Computed values

GGA-PBEsol run on EuAg2Si2 (space group I4/mmm) finished: magnetization M = 1.35 μ_B/atom
evGW0@r2SCAN run on InAlP2 (indium aluminum phosphide) (space group R3m) finished: computed direct band gap = 2.411 eV [expt.: Al0.5In0.5P (alloy, F-43m): smallest direct gap 2.69 eV (film, 5 K)]